Calculated properties

Calculations on B4N3P (space group R-3m) (+4.5% shear strain between [1-100] and [11-20]) with r²SCAN+D3(BJ) (remark: doubtful) yield a directional harmonic mean hole mass ⟨1/mh*⟩⁻¹ of 1.042 m0.

Calculations on tungsten rhenium oxide (WReO6) (space group #127) with DFT (PBE) (remark: doubtful: it includes the strain energy of another functional's geometry) yield a formation energy of -1.9 eV atom⁻¹.

With DFT (PBEsol), we obtain for AsNbS4 (space group #82) (remark: without LO-TO splitting) a highest optical phonon frequency at Γ of 391 cm-1.

With DFT (PBEsol), we obtain for ordered Zr0.5Ti0.5N (space group #123) (ε_biax = +1.5% in the (100) plane) a volume of 11 A^3/atom.

Calculations on Sr2PtO2S2 (space group #44) with DFT (PBE) yield a volume of 19 A^3/atom.

Calculations on tantalum molybdenum nitride (Ta2MoN3) (space group #187) (pressurized to 4 GPa) with DFT-LDA yield a volume of 10 A^3/atom.

Calculations on ordered Hg0.5Zn0.5S (space group #8) (ε_biax = -0.8% in the (001) plane) with Stillinger-Weber (force field) yield a strain energy per atom of 0.905 meV atom⁻¹ and a mean biaxial stress (tension positive) of -0.816 GPa.

With HSE06@PBE, we obtain for gallium aluminum nitride (GaAl2N3) (space group #156) a theoretical minimum vertical band gap of 4.343 eV. Measurements on GaAl2N3 (alloy, P63mc) find a band gap of 4.87 eV (film, optical transmittance and reflectance).